DFT results

We ran r2SCAN+rVV10 on orthorhombic Rh2InSi (No. 59) and found that its magnetization M is 0.00 μ_B/atom.
We ran DFT (PBEsol) on α-Ta2C (P-3m1) and found that its magnetization M is 0.00 μ_B/atom.
When orthorhombic PrInO3 (No. 62) is calculated with r2SCAN+rVV10 (remark: 4f moments left out), the magnetization M is 0.00 μ_B/atom.
We ran DFT (r2SCAN) on monoclinic SnIrSe (No. 4) and found that its magnetization M is 0.00 μ_B/atom.
We ran r2SCAN+rVV10 on tetragonal DyBiTe (No. 129) (remark: 4f moments left out) and found that its magnetization M is 0.00 μ_B/atom.
When Rb4BiAl(IO3)10 (C2) is calculated with r2SCANh, the magnetization M is 0.00 μ_B/atom.
We ran hybrid DFT (HSE06) on monoclinic Ba15CdHf4Ti12O48 (No. 8) and found that its magnetization M is 0.00 μ_B/atom.
When triclinic Hg8Cd7TiTe8S8 (No. 1) is calculated with r2SCAN+rVV10 (remark: the magnetic order is undecided), the magnetization M is 0.06 μ_B/atom.
We ran r2SCAN+rVV10 on tetragonal BiScSe (No. 129) and found that its magnetization M is 0.00 μ_B/atom.
When rhombohedral Ba3Ho4O9 (No. 155) is calculated with DFT (r2SCAN) (remark: 4f moments left out), the magnetization M is 0.00 μ_B/atom.
We ran r2SCAN+rVV10 on monoclinic Ag8Cd4TiSi3Te8Se8 (No. 5) and found that its magnetization M is 0.00 μ_B/atom.
We ran hybrid DFT (HSE06) on monoclinic BiNb3O9 (No. 11) and found that its magnetization M is 0.00 μ_B/atom.
We ran DFT (r2SCAN) on GdBiS3 (R3c) (remark: the magnetic order is undecided) and found that its magnetization M is 0.00 μ_B/atom.
When Heusler Co2FeGe is calculated with DFT (r2SCAN), the magnetization M is 1.50 μ_B/atom. Experimentally, it has a saturation moment per atom of 1.385 μB (full-Heusler).
When orthorhombic In3AsO7 (No. 63) is calculated with r2SCAN+rVV10, the magnetization M is 0.00 μ_B/atom.
When cubic Ti3Nb13 (No. 221) is calculated with DFT (r2SCAN), the magnetization M is 0.22 μ_B/atom.
When rhombohedral Hf2ZrC2 (No. 166) is calculated with DFT (r2SCAN), the magnetization M is 0.00 μ_B/atom.
When monoclinic KAgPS3 (No. 12) is calculated with r2SCAN+rVV10, the magnetization M is 0.00 μ_B/atom.
When NdCo9Si4 (I4/mcm) is calculated with DFT (r2SCAN) (remark: 4f moments left out), the magnetization M is 0.72 μ_B/atom. In the lab, it shows a saturation moment per atom of 0.251 μB (2 K, magnetisation at 6 T).
We ran r2SCAN+U on cubic ZrV2O7 (No. 205) and found that its magnetization M is 0.00 μ_B/atom.
We ran DFT (r2SCAN) on orthorhombic Ca3Pt3Ga (No. 63) and found that its magnetization M is 0.00 μ_B/atom.
We ran r2SCAN+rVV10 on monoclinic SiO2 (No. 12) and found that its magnetization M is 0.00 μ_B/atom.
When cubic Ba3Ta4O12 (No. 229) is calculated with hybrid DFT (HSE06), the magnetization M is 0.00 μ_B/atom.
When tetragonal La5PdSe4 (No. 87) is calculated with DFT (r2SCAN), the magnetization M is 0.00 μ_B/atom.
When monoclinic Cu2GeTe2Se (No. 9) is calculated with DFT (r2SCAN), the magnetization M is 0.00 μ_B/atom.
When rhombohedral Dy3Se2 (No. 166) is calculated with r2SCAN+rVV10 (remark: 4f moments left out), the magnetization M is 0.20 μ_B/atom.
When orthorhombic Th3Rh7Be2 (No. 65) is calculated with DFT (r2SCAN), the magnetization M is 0.00 μ_B/atom.
When rhombohedral CuAlP2S6 (No. 146) is calculated with r2SCAN+D4, the magnetization M is 0.00 μ_B/atom.
We ran DFT (r2SCAN) on rhombohedral Ba3Ta2O8 (No. 166) and found that its magnetization M is 0.00 μ_B/atom.
When monoclinic TiF3 (No. 15) is calculated with r2SCAN+U, the magnetization M is 0.25 μ_B/atom.
We ran DFT (r2SCAN) on monoclinic K2Ca6Si4O15 (No. 13) and found that its magnetization M is 0.00 μ_B/atom.
When tetragonal AgCuGa2Se4 (No. 82) is calculated with DFT (r2SCAN), the magnetization M is 0.00 μ_B/atom.